At the HSE06 level, aluminium vanadate (C2/m, monoclinic) shows a calculated direct band gap of 3.91 eV.
According to HSE06, ScBe₃AlC₃ (scandium beryllium aluminum carbide) (P2₁/m, monoclinic) has a calculated direct band gap of 0.79 eV.
According to HSE06, CuAlTe2 (P-4m2) has a calculated direct band gap of 1.64 eV. Experiment gives CuAlTe2 (I-42d) a band gap of 2.06 eV.
At the vdW-DF3-opt2 level, TlBiCl₆ (thallium bismuth chloride) (C2, monoclinic) shows a calculated direct band gap of 2.13 eV.
At the r2SCAN level, AcPtP (actinium platinum phosphide) (P2₁3, cubic) shows a calculated direct band gap of 0.20 eV.
According to HSE06, MgInBr3 (Pnma) has a calculated direct band gap of 3.12 eV, a mass density of 4.12 g/cm³ and an energy relative to competing phases of 8 meV atom⁻¹.
At the HSE06 level, Ag2ZnTiO4 (C2/m) shows a calculated direct band gap of 2.58 eV.
At the r2SCAN+rVV10 level, CaTl₂XeSe₂ (R3̄m, rhombohedral) shows a calculated direct band gap of 2.34 eV.
According to r2SCAN, Ba5Nb2O10 (Pm) has a calculated direct band gap of 3.16 eV.
At the HSE06 level, tetragonal YOCl (P4/nmm) shows a calculated direct band gap of 6.44 eV.
According to HSE06, La₂ZnPtO₆ (lanthanum zinc platinum oxide) (R3̄, rhombohedral) has a calculated direct band gap of 3.45 eV.
At the r2SCAN+rVV10 level, CsSbO₂ (C2/c, monoclinic) shows a calculated direct band gap of 2.76 eV.
At the HSE06 level, zirconium nitride bromide (Pmmn, orthorhombic) shows a calculated direct band gap of 2.88 eV.
According to HSE06+D3, indium oxyiodide (Pmmn, orthorhombic) has a calculated direct band gap of 2.50 eV, a mass density of 6.13 g/cm³ and an energy relative to competing phases of 34 meV atom⁻¹.
At the HSE06 level, CdK₂SiO₄ (P2₁, monoclinic) shows a calculated direct band gap of 4.52 eV.
At the HSE06 level, CdPb₂O₂Cl₂ (C2/m, monoclinic) shows a calculated direct band gap of 3.50 eV.